{"compound": "BiSb3SeTe5", "space_group": "Cm", "method": "PET-MAD-S 1.6+D3(BJ) (machine-learned potential)", "average volume per atom [Å^3/atom]": 32.4}
{"compound": "HgZnO2", "space_group": "P3m1", "method": "PET-OMAD-S (machine-learned potential)", "average volume per atom [Å^3/atom]": 14.1}
{"compound": "monoclinic GaBAl2N4", "space_group": "Pm", "method": "DFT-PBEsol", "average volume per atom [Å^3/atom]": 9.5}
{"compound": "cubic Ga4AsN3", "space_group": "P-43m", "method": "PBE+D3", "average volume per atom [Å^3/atom]": 14.4}
{"compound": "θ-TaN", "method": "DFT-PBEsol", "average volume per atom [Å^3/atom]": 10.7, "measured": "volume = 10.78 Å³/atom (diffraction)"}
{"compound": "AuCdSb", "space_group": "F-43m", "method": "DFT-PBE", "average volume per atom [Å^3/atom]": 24.8}
{"compound": "cubic strontium calcium tin oxide (SrCaSn2O6)", "space_group": "Fm-3m", "method": "rigid-ion Morse (force field)", "average volume per atom [Å^3/atom]": 13.2}
{"compound": "monoclinic Li4H8O4I3Cl", "space_group": "Pm", "method": "DFT-PBEsol", "average volume per atom [Å^3/atom]": 13.8}
{"compound": "monoclinic scandium aluminum indium nitride (Sc8AlInN10)", "space_group": "P2/m", "method": "DFT (LDA)", "average volume per atom [Å^3/atom]": 10.8}
{"compound": "cubic ordered Al0.75Ga0.25As", "space_group": "P-43m", "method": "DFT-r2SCAN", "average volume per atom [Å^3/atom]": 22.8}
{"compound": "orthorhombic Mn-Co-Pd-Ni compound MnCoPdNi", "space_group": "Pmm2", "method": "PET-OMat-S (machine-learned potential)", "average volume per atom [Å^3/atom]": 12.7}
{"compound": "rhombohedral zirconium niobium carbide (ZrNbC2)", "space_group": "R-3m", "method": "DFT-PBEsol", "average volume per atom [Å^3/atom]": 11.8}
{"compound": "monoclinic Ge8S4TeSe3", "space_group": "Cm", "method": "DFT (LDA)", "average volume per atom [Å^3/atom]": 21.1}
{"compound": "monoclinic ordered Ta0.5Nb0.5N", "space_group": "C2", "method": "DFT-PBE", "average volume per atom [Å^3/atom]": 10.9}
{"compound": "tetragonal strontium hafnium ruthenium oxide (Sr2HfRuO6)", "space_group": "I4/m", "method": "MACE-MPA-0 (machine-learned potential)", "average volume per atom [Å^3/atom]": 13.3}
{"compound": "orthorhombic hafnium zirconium carbide (Hf2ZrC3)", "space_group": "Immm", "method": "MACE-MPA-0 (machine-learned potential)", "average volume per atom [Å^3/atom]": 12.8}
{"compound": "monoclinic Ta-Nb compound Ta5Nb", "space_group": "P2/m", "method": "PET-OMat-S (machine-learned potential)", "average volume per atom [Å^3/atom]": 18.3}
{"compound": "rhombohedral scandium aluminum oxide (ScAlO3)", "space_group": "R3c", "method": "DFT-PBEsol", "average volume per atom [Å^3/atom]": 9.7, "measured": "ScAlO3 (Pnma): volume = 9.30 Å³/atom (293 K, diffraction)"}
{"compound": "monoclinic indium gallium arsenide (In5GaAs6)", "space_group": "Cm", "method": "SevenNet-l3i5+D3(BJ) (machine-learned potential)", "average volume per atom [Å^3/atom]": 27.6}
{"compound": "hawleyite (CdS)", "method": "DFT-PBE", "average volume per atom [Å^3/atom]": 26.1, "measured": "volume = 24.81 Å³/atom (diffraction)"}
{"compound": "Mo3WSe2Te6", "space_group": "Pmm2", "method": "rev-vdW-DF2", "average volume per atom [Å^3/atom]": 24.2}
{"compound": "ScInN2", "space_group": "Cm", "method": "SevenNet-0 (machine-learned potential)", "average volume per atom [Å^3/atom]": 12.3}
{"compound": "orthorhombic Cd-Zr-Ni-In compound CdZrNi2In", "space_group": "Cmmm", "method": "MACE-MPA-0 (machine-learned potential)", "remark": "doubtful: it relaxed to a cell whose proportions differ from the given one's by over 8%", "average volume per atom [Å^3/atom]": 17.5}
{"compound": "Mo2Fe", "space_group": "Fmmm", "method": "EAM (force field)", "average volume per atom [Å^3/atom]": 14.4}